Relaxed structures from a DFT study of interstitial Al in Si2ON2 (Cmc21)

They can include metastable forms and reference structures, such as a clean host or a free molecule. Learned potentials proposed many of the starting structures, and made any amorphous part.

A periodic cell (AlN32O16Si32, charge -5), relaxed in HSE06 with forces of up to 0.16 eV/Å left:
81
Lattice="8.8846 -5.5009 0 -8.8846 -5.5009 0 0 -5.5009 -9.712" pbc="T T T"
Si 2.802 -12.95 -9.655
Si -7.402 -10.235 -9.675
Si 7.216 -10.192 -9.685
Si 1.636 -10.117 -9.692
Si -2.896 -7.493 -9.671
Si -3.032 -12.851 -9.595
O -0.083 -15.356 -9.498
Si -5.76 -12.837 -9.549
O 0.05 -9.726 -9.522
O 4.401 -12.706 -9.444
N -1.709 -11.749 -9.088
N 6.895 -11.74 -8.951
N 2.636 -8.958 -9.048
N 6.284 -8.995 -8.98
N 1.811 -6.225 -8.967
N 2.404 -14.464 -8.922
N 1.905 -11.685 -8.938
N -2.505 -9.009 -8.938
Si -4.325 -12.447 -7.667
Si -1.799 -11.937 -7.34
Si 1.443 -11.808 -7.253
Si -2.904 -9.124 -7.262
Al 3.061 -9.119 -7.261
Si 5.738 -9.008 -7.284
Si 1.565 -6.406 -7.266
Si -1.609 -6.318 -7.262
Si -6.101 -9.092 -7.249
O -0.118 -12.086 -7.099
O -0.041 -6.647 -7.085
O -4.505 -9.212 -7.012
O 4.51 -10.025 -6.86
N 2.339 -13.109 -6.493
N -6.965 -10.363 -6.493
N -2.022 -10.369 -6.501
N 1.847 -10.377 -6.474
N 6.965 -10.34 -6.531
N -2.477 -7.62 -6.512
N 2.205 -7.678 -6.358
N 6.755 -7.816 -6.309
Si 1.505 -10.215 -4.852
Si -2.898 -7.457 -4.854
Si -1.588 -4.712 -4.888
Si -1.647 -10.241 -4.844
Si 2.818 -7.501 -4.83
Si 6.029 -7.54 -4.832
Si -6.085 -7.435 -4.846
Si 1.576 -4.718 -4.819
O -4.489 -7.151 -4.659
O 4.424 -7.301 -4.555
O -0.079 -9.936 -4.532
O -0.002 -4.454 -4.545
N -2.545 -8.974 -4.092
N -6.423 -8.948 -4.075
N -1.981 -6.226 -4.082
N -2.062 -11.719 -4.047
N 1.906 -11.709 -4.045
N 2.409 -8.983 -4.022
N 6.388 -9.02 -4.021
N 2.03 -6.187 -4.037
Si -2.875 -9.072 -2.389
Si 2.82 -9.134 -2.378
Si -7.356 -6.389 -2.369
Si -1.575 -6.396 -2.4
Si 7.229 -6.366 -2.401
Si 1.604 -6.34 -2.398
Si -2.894 -3.658 -2.385
Si 2.828 -3.541 -2.373
O -0.078 -12.147 -2.202
O -4.467 -9.358 -2.212
O 0.029 -6.636 -2.25
O 4.403 -9.435 -2.147
N -1.93 -4.86 -1.663
N 1.982 -4.863 -1.657
N -2.045 -10.393 -1.647
N 1.884 -10.354 -1.632
N -2.333 -7.678 -1.629
N -6.54 -7.627 -1.611
N 2.469 -7.615 -1.622
N 6.347 -7.637 -1.634
O -4.416 -6.788 -0.723
Si -1.489 -4.719 0.001

A periodic cell (AlN32O16Si32, charge -4, net moment 1 μB), relaxed in HSE06:
81
Lattice="8.8846 -5.5009 0 -8.8846 -5.5009 0 0 -5.5009 -9.712" pbc="T T T"
Si 2.804 -12.958 -9.656
Si -7.404 -10.234 -9.684
Si 7.229 -10.211 -9.696
Si 1.622 -10.137 -9.701
Si -2.901 -7.506 -9.673
Si -3.01 -12.868 -9.578
Si 3.054 -7.361 -9.587
O -0.085 -15.337 -9.505
O 0.045 -9.722 -9.52
O 4.402 -12.692 -9.433
N -1.665 -11.772 -9.099
N 2.632 -8.976 -9.054
N 1.753 -6.248 -8.993
N 2.412 -14.474 -8.923
N 6.903 -11.751 -8.945
N 1.893 -11.697 -8.935
N -2.509 -9.019 -8.94
N 6.304 -9.011 -8.944
Si -4.359 -12.072 -7.79
Si -1.775 -11.893 -7.354
Si 1.434 -11.825 -7.251
Si -2.925 -9.15 -7.267
Al 2.956 -9.098 -7.271
Si 5.973 -9.12 -7.252
Si -1.579 -6.378 -7.268
Si 1.578 -6.384 -7.278
Si -6.095 -9.092 -7.248
O -0.128 -12.113 -7.055
O -0.019 -6.661 -7.052
O -4.509 -9.117 -6.934
O 4.529 -9.62 -6.78
N 2.323 -13.112 -6.493
N -6.978 -10.351 -6.497
N -2.002 -10.363 -6.494
N 1.862 -10.392 -6.473
N -2.46 -7.641 -6.509
N -1.912 -4.887 -6.513
N 6.622 -7.765 -6.377
N 2.256 -7.642 -6.38
Si -2.903 -7.483 -4.856
Si -6.085 -7.444 -4.85
Si -1.633 -10.244 -4.836
Si 1.513 -10.224 -4.843
Si 2.819 -7.499 -4.83
Si 6.012 -7.54 -4.828
Si -1.583 -4.752 -4.843
Si 1.577 -4.722 -4.821
O -4.488 -7.143 -4.671
O 4.423 -7.283 -4.579
O -0.067 -9.937 -4.527
O -0.006 -4.463 -4.549
N -2.047 -11.737 -4.06
N -6.43 -8.951 -4.074
N -2.546 -8.989 -4.083
N -1.987 -6.254 -4.069
N 1.911 -11.716 -4.044
N 2.415 -8.984 -4.031
N 6.393 -9.026 -4.038
N 2.024 -6.192 -4.042
Si -2.888 -9.085 -2.385
Si 2.824 -9.14 -2.384
Si -7.367 -6.39 -2.374
Si -1.569 -6.422 -2.385
Si 1.605 -6.352 -2.401
Si 7.223 -6.381 -2.404
Si -2.894 -3.671 -2.391
Si 2.819 -3.552 -2.377
O -0.085 -12.146 -2.2
O 4.406 -9.459 -2.165
O -4.477 -9.365 -2.211
O 0.033 -6.659 -2.249
N -1.933 -4.877 -1.669
N 1.973 -4.872 -1.659
N -2.067 -10.411 -1.642
N 1.886 -10.358 -1.638
N -2.327 -7.703 -1.604
N 6.343 -7.652 -1.638
N -6.56 -7.636 -1.61
N 2.48 -7.621 -1.626
O -4.423 -6.915 -0.695
Si -1.49 -4.724 -0.006

A periodic cell (AlN32O16Si32, charge -3), relaxed in DD-RSH-CAM:
81
Lattice="8.8846 -5.5009 0 -8.8846 -5.5009 0 0 -5.5009 -9.712" pbc="T T T"
Si 2.791 -12.974 -9.661
Si -7.327 -10.272 -9.672
Si 1.621 -10.167 -9.695
Si 7.275 -10.24 -9.705
Si -2.915 -7.493 -9.68
O 0.069 -9.718 -9.561
O -0.021 -15.519 -9.53
Si -2.926 -12.888 -9.517
O 4.384 -12.737 -9.484
N -1.611 -11.73 -9.145
N 2.607 -8.975 -9.043
N -2.462 -14.508 -8.943
N 2.409 -14.483 -8.91
N -6.919 -11.753 -8.919
N 1.893 -11.711 -8.921
N 6.854 -11.733 -8.937
N -2.479 -8.991 -8.941
Si -4.084 -12.256 -7.57
Si -1.754 -11.814 -7.391
Si -2.891 -9.103 -7.268
Si 5.922 -9.109 -7.291
Si -1.596 -6.324 -7.27
Si 1.413 -11.851 -7.243
Si -6.075 -9.094 -7.242
Al 2.958 -9.119 -7.25
Si 1.573 -6.402 -7.241
O -0.027 -6.589 -7.139
O -0.151 -12.157 -7.048
O -4.485 -9.156 -7.023
O 4.518 -9.72 -6.847
N 2.321 -13.13 -6.49
N -6.925 -10.378 -6.489
N 1.841 -10.416 -6.475
N -1.947 -10.296 -6.493
N 6.972 -10.327 -6.512
N -2.462 -7.594 -6.5
N 2.21 -7.675 -6.358
N 6.39 -7.646 -6.423
Si -6.082 -7.467 -4.856
Si -1.623 -10.216 -4.83
Si 1.503 -10.243 -4.848
Si -2.906 -7.461 -4.848
Si 2.774 -7.521 -4.809
Si 5.959 -7.501 -4.797
Si -1.592 -4.73 -4.846
Si 1.563 -4.746 -4.828
O -4.496 -7.206 -4.682
O 4.373 -7.315 -4.574
O -0.011 -4.495 -4.591
O -0.061 -9.995 -4.509
N -2.088 -11.701 -4.058
N 1.929 -11.73 -4.058
N -6.451 -8.973 -4.085
N -2.508 -8.949 -4.066
N -2.032 -6.21 -4.058
N 2.386 -9.005 -4.02
N 6.424 -8.972 -4.046
N 1.991 -6.21 -4.029
Si 2.828 -9.141 -2.386
Si -2.892 -9.05 -2.378
Si -7.377 -6.376 -2.415
Si -1.607 -6.375 -2.378
Si 1.562 -6.367 -2.392
Si 7.225 -6.341 -2.411
Si -2.888 -3.618 -2.403
Si 2.821 -3.604 -2.416
O -0.082 -12.092 -2.232
O 4.416 -9.386 -2.203
O -4.48 -9.319 -2.228
O -0.013 -6.612 -2.25
N -6.574 -7.658 -1.67
N -1.951 -4.828 -1.676
N -2.052 -10.369 -1.646
N 1.962 -10.406 -1.621
N -2.428 -7.627 -1.596
N 2.415 -7.647 -1.616
N 6.363 -7.614 -1.639
N 1.996 -4.898 -1.648
O -4.481 -6.963 -0.336
Si -1.469 -4.683 -0.032
Si 2.899 -1.963 -0.037

A periodic cell (AlN32O16Si32, charge -4, net moment 1 μB), relaxed in DD-RSH-CAM with forces of up to 0.16 eV/Å left:
81
Lattice="8.8846 -5.5009 0 -8.8846 -5.5009 0 0 -5.5009 -9.712" pbc="T T T"
Si 2.8 -12.972 -9.657
Si -7.404 -10.243 -9.685
Si 1.622 -10.155 -9.702
Si 7.226 -10.216 -9.694
Si -2.898 -7.509 -9.673
Si -3.012 -12.882 -9.561
O 0.046 -9.786 -9.559
Si 3.033 -7.385 -9.575
O -0.088 -15.39 -9.547
O 4.4 -12.751 -9.479
N -1.69 -11.764 -9.079
N 2.585 -8.977 -9.037
N 1.756 -6.246 -8.987
N 2.383 -14.472 -8.913
N 1.921 -11.7 -8.922
N 6.867 -11.74 -8.929
N -2.476 -9.005 -8.928
N 6.344 -9.001 -8.924
Si -4.375 -12.04 -7.811
Si -1.737 -11.882 -7.338
Si -2.924 -9.144 -7.266
Al 2.945 -9.077 -7.265
Si -1.588 -6.369 -7.261
Si 1.57 -6.375 -7.273
Si 1.459 -11.823 -7.243
Si -6.088 -9.092 -7.249
Si 5.995 -9.108 -7.242
O -0.105 -12.071 -7.067
O -0.027 -6.602 -7.075
O -4.504 -9.074 -6.986
O 4.534 -9.534 -6.81
N 2.32 -13.12 -6.481
N -6.956 -10.351 -6.488
N -2.016 -10.363 -6.486
N 1.902 -10.404 -6.457
N -2.444 -7.643 -6.497
N -1.941 -4.89 -6.493
N 6.635 -7.747 -6.376
N 2.224 -7.636 -6.368
Si -1.63 -10.248 -4.833
Si 1.521 -10.238 -4.839
Si -6.082 -7.457 -4.844
Si -2.899 -7.49 -4.849
Si 2.813 -7.505 -4.828
Si 6.008 -7.539 -4.829
Si -1.585 -4.759 -4.833
Si 1.576 -4.733 -4.82
O -4.485 -7.203 -4.685
O -0.062 -9.997 -4.559
O 4.418 -7.337 -4.604
O -0.007 -4.517 -4.577
N -2.074 -11.729 -4.051
N -6.459 -8.952 -4.067
N -2.51 -8.981 -4.073
N -2.012 -6.247 -4.056
N 1.939 -11.717 -4.035
N 2.39 -8.981 -4.023
N 6.421 -9.013 -4.031
N 2.041 -6.193 -4.032
Si -2.888 -9.072 -2.384
Si 2.82 -9.132 -2.385
Si -7.363 -6.384 -2.373
Si -1.575 -6.411 -2.381
Si 7.223 -6.365 -2.401
Si 1.603 -6.345 -2.398
Si -2.892 -3.655 -2.391
Si 2.821 -3.548 -2.378
O -4.476 -9.323 -2.26
O 0.026 -6.588 -2.265
O -0.084 -12.078 -2.23
O 4.407 -9.397 -2.197
N -1.971 -4.881 -1.654
N -2.096 -10.408 -1.632
N 1.921 -10.367 -1.628
N -2.315 -7.696 -1.6
N 6.378 -7.652 -1.629
N -6.582 -7.642 -1.61
N 2.44 -7.63 -1.617
N 2.009 -4.88 -1.649
O -4.432 -7.066 -0.671
Si -1.497 -4.73 -0.003

A periodic cell (AlN32O16Si32, charge -5), relaxed in DD-RSH-CAM with forces of up to 0.19 eV/Å left:
81
Lattice="8.8846 -5.5009 0 -8.8846 -5.5009 0 0 -5.5009 -9.712" pbc="T T T"
Si 2.799 -12.964 -9.655
Si -7.4 -10.245 -9.676
Si 7.215 -10.2 -9.684
Si 1.633 -10.135 -9.695
Si -2.895 -7.498 -9.669
Si -3.031 -12.865 -9.575
O 0.049 -9.787 -9.564
O -0.084 -15.41 -9.541
O 4.398 -12.763 -9.486
Si 3.11 -7.36 -9.531
N -1.734 -11.74 -9.071
N -2.564 -14.49 -8.965
N 2.59 -8.96 -9.036
N 1.824 -6.22 -8.957
N 2.376 -14.463 -8.911
N 1.93 -11.689 -8.928
N 6.86 -11.731 -8.937
N -2.473 -8.998 -8.927
Si -4.34 -12.438 -7.658
Si -1.767 -11.921 -7.326
Si -2.9 -9.113 -7.26
Al 3.051 -9.1 -7.26
Si 5.741 -8.982 -7.286
Si 1.557 -6.394 -7.261
Si -1.617 -6.302 -7.255
Si 1.459 -11.803 -7.248
Si -6.094 -9.088 -7.247
O -0.103 -12.049 -7.114
O -4.498 -9.172 -7.057
O -0.047 -6.588 -7.11
O 4.51 -9.978 -6.888
N 2.33 -13.114 -6.485
N -6.939 -10.362 -6.484
N -2.036 -10.364 -6.493
N 1.874 -10.386 -6.459
N 6.941 -10.337 -6.512
N -2.456 -7.619 -6.499
N 6.758 -7.791 -6.309
N 2.179 -7.668 -6.348
Si -1.586 -4.722 -4.879
Si -1.645 -10.245 -4.84
Si 1.509 -10.229 -4.848
Si -2.896 -7.463 -4.849
Si 2.817 -7.509 -4.83
Si 6.025 -7.54 -4.83
Si -6.083 -7.447 -4.843
Si 1.58 -4.729 -4.818
O -4.487 -7.209 -4.681
O -0.076 -9.996 -4.558
O 4.422 -7.362 -4.566
O 0.001 -4.512 -4.574
N -2.509 -8.964 -4.08
N -6.453 -8.946 -4.066
N -2.009 -6.22 -4.066
N -2.089 -11.711 -4.04
N 1.936 -11.709 -4.035
N 2.381 -8.98 -4.015
N 6.426 -9.006 -4.014
N 2.053 -6.188 -4.029
Si -2.876 -9.058 -2.386
Si 2.818 -9.127 -2.381
Si -7.355 -6.382 -2.368
Si -1.577 -6.386 -2.395
Si 7.226 -6.352 -2.4
Si 1.606 -6.332 -2.398
Si -2.89 -3.642 -2.387
Si 2.827 -3.534 -2.372
O -4.466 -9.306 -2.252
O 0.028 -6.566 -2.271
O -0.079 -12.077 -2.232
O 4.405 -9.38 -2.182
N -1.968 -4.863 -1.651
N -2.078 -10.392 -1.637
N 1.92 -10.361 -1.622
N -2.313 -7.674 -1.621
N -6.569 -7.633 -1.608
N 2.432 -7.623 -1.614
N 6.381 -7.638 -1.623
N 2.018 -4.872 -1.647
O -4.422 -6.928 -0.711
Si -1.496 -4.725 0

A periodic cell (AlN32O16Si32, charge -2, atomic moments summing to 0.5 μB), relaxed in r2SCAN with forces of up to 0.10 eV/Å left:
81
Lattice="8.8846 -5.5009 0 -8.8846 -5.5009 0 0 -5.5009 -9.712" pbc="T T T"
Si 2.836 -12.953 -9.685
Si -1.614 -10.265 -9.689
Si -7.421 -10.181 -9.707
Si 7.232 -10.213 -9.696
Si -2.888 -7.497 -9.681
O -0.104 -15.26 -9.493
O -0.048 -9.922 -9.489
Si 2.982 -7.417 -9.545
O 4.425 -12.653 -9.445
N 2.502 -9.009 -9.072
N 1.906 -11.717 -8.954
N 1.693 -6.211 -9.013
N 2.447 -14.466 -8.94
N -1.976 -11.777 -8.942
N 6.943 -11.752 -8.936
N -2.546 -9.019 -8.929
N 6.263 -8.994 -8.946
Si -4.798 -12.163 -7.553
Si -1.619 -11.912 -7.265
Si 1.523 -11.808 -7.265
Si -6.081 -9.067 -7.256
Al 2.961 -9.122 -7.33
Si -1.544 -6.399 -7.258
Si 1.536 -6.298 -7.295
Si 5.998 -9.167 -7.236
Si -2.913 -9.131 -7.248
O -0.041 -12.197 -7.075
O 0.009 -6.764 -6.965
O -4.495 -9.201 -6.936
O 4.533 -9.638 -6.808
N 2.425 -13.061 -6.501
N -1.999 -10.396 -6.507
N -7.063 -10.267 -6.509
N 1.833 -10.337 -6.497
N -2.471 -7.632 -6.508
N 2.549 -7.468 -6.488
N -1.845 -4.88 -6.527
N 6.531 -7.723 -6.43
Si 1.519 -10.205 -4.853
Si -2.897 -7.485 -4.851
Si -1.617 -10.25 -4.837
Si 6.03 -7.536 -4.814
Si -6.052 -7.418 -4.837
Si 2.863 -7.447 -4.816
Si -1.558 -4.75 -4.84
Si 1.564 -4.674 -4.815
O -4.46 -7.114 -4.617
O -0.062 -9.9 -4.544
O 4.455 -7.232 -4.541
O -0.009 -4.414 -4.493
N -1.984 -11.757 -4.069
N 1.919 -11.691 -4.057
N -2.563 -9.014 -4.11
N 6.386 -9.039 -4.055
N -6.407 -8.929 -4.075
N 2.421 -8.941 -4.079
N -1.944 -6.265 -4.097
N 1.992 -6.178 -4.077
Si -2.893 -9.149 -2.428
Si 2.816 -9.113 -2.416
Si -7.341 -6.363 -2.376
Si -1.542 -6.418 -2.432
Si 7.265 -6.409 -2.399
Si 1.606 -6.336 -2.421
Si -2.908 -3.685 -2.399
Si 2.822 -3.534 -2.372
O -0.048 -12.174 -2.174
O 4.391 -9.467 -2.19
O -4.475 -9.382 -2.181
O 0.039 -6.671 -2.215
N 1.86 -10.312 -1.662
N -2.302 -7.733 -1.674
N 2.507 -7.59 -1.658
N 1.925 -4.841 -1.689
N -2.051 -10.431 -1.645
N 6.367 -7.675 -1.642
N -6.477 -7.582 -1.613
N -1.999 -4.935 -1.648
O -4.379 -6.971 -0.457
Si -2.895 -7.48 -0.065
Si 1.549 -4.694 -0.018
